First-principles data

compound, space group, method, volume [Å³/atom], measured
Cd2Mg2Se3Te, Pm, SG4, 28.6, -
AlRbO2, I-42d, DFT (LDA), 14.8, AlRbO2 (Fd-3m): volume 15.47 Å³/atom (diffraction)